Simulation summary

* Ga3AlPAs3 [Amm2], +1.5% biaxial strain in the (001) plane: LAK cell volume per atom 23 Å3/atom
* HgSb2 [#164]: mBEEF cell volume per atom 28 Å3/atom
* Hf3Co6AlIn2 [#71]: DFT-r2SCAN cell volume per atom 14 Å3/atom
* Sr6CuN [C2/m]: DFT-r2SCAN cell volume per atom 39 Å3/atom
* epsilon-Ti2N [#136]: DFT-r2SCAN cell volume per atom 12 Å3/atom [lab value: volume = 12.37 Å³/atom (diffraction)]
* LiIn2PS2 [#119]: GAM cell volume per atom 25 Å3/atom
* GaAl2BSb4 [#38]: DFT-PBEsol cell volume per atom 26 Å3/atom
* ordered MgCuAs0.75P0.25 [#107]: DFT-PBEsol cell volume per atom 16 Å3/atom
* Ge3SSe2 [#15]: DFT-PBEsol cell volume per atom 21 Å3/atom
* TlSiO3 [#162]: DFT-HSE06 cell volume per atom 14 Å3/atom
* ordered Hf0.5Zr0.5Ni2Al [#187]: DFT-HSE06 cell volume per atom 14 Å3/atom
* NbW3CN3 [#156]: DFT-HSE06 cell volume per atom 10 Å3/atom
* delafossite CuAlO2 [#166], -1% uniaxial strain parallel to [0001]: PET-OMat-S (machine-learned potential) cell volume per atom 10 Å3/atom [lab value: unstrained CuAlO2 (R-3m): volume = 10.04 Å³/atom (diffraction)]
* Mg2V2O7 [#12]: DFT-HSE06 cell volume per atom 12 Å3/atom [lab value: Mg2V2O7 (P-1): volume = 12.13 Å³/atom (diffraction)]
* Au2Al2SSe3 [C2]: DFT-r2SCAN cell volume per atom 24 Å3/atom
* ZrTaGa [P4/nmm]: TM cell volume per atom 19 Å3/atom
* MgPtO3 [R3c]: MACE-MPA-0 (machine-learned potential) cell volume per atom 11 Å3/atom
* PtAgCuAl3 [#25]: HISS cell volume per atom 17 Å3/atom
* SnGeSi [#156], (0001)-plane biaxial strain: +1%: GFN1-xTB (tight binding) cell volume per atom 26 Å3/atom
* CaFe2Al3 [#123]: DFT-HSE06 cell volume per atom 17 Å3/atom
* ordered LaAl0.5Ga0.5 [#38]: MS0 cell volume per atom 28 Å3/atom
* ZnP2 [#194]: MACE-MPA-0 (machine-learned potential) cell volume per atom 16 Å3/atom [lab value: ZnP2 (P41212): volume = 19.99 Å³/atom (diffraction)]
* BiGeTe2 [R-3m]: SCAN cell volume per atom 29 Å3/atom
* ordered In0.25Ga0.25Al0.5P [#8], (001)-plane biaxial strain: -4.5%: MS1 cell volume per atom 21 Å3/atom
* Ba2HfSe4 [I4/mmm]: r2SCAN+SOC cell volume per atom 31 Å3/atom
* Zr2Sn [#194]: MS0 cell volume per atom 22 Å3/atom
* YAuGa [#194]: DFT (LDA) cell volume per atom 20 Å3/atom
* ordered GaP0.5As0.25Sb0.25 [#156]: MACE-MPA-0 (machine-learned potential) cell volume per atom 24 Å3/atom
* Sc3Co2PdAg3Zn3 [Imm2]: DFT-HSE06 (remark: doubtful) cell volume per atom 17 Å3/atom
* B3 ZnO, -2.4% uniaxial strain parallel to [001]: DFT-r2SCAN cell volume per atom 12 Å3/atom [lab value: unstrained ZnO (P63mc): volume = 11.80 Å³/atom (diffraction)]
* Ba2CdO3 [Immm]: DFT-PBEsol cell volume per atom 18 Å3/atom
* β-HgS: N12-SX cell volume per atom 26 Å3/atom [lab value: volume = 25.05 Å³/atom (diffraction)]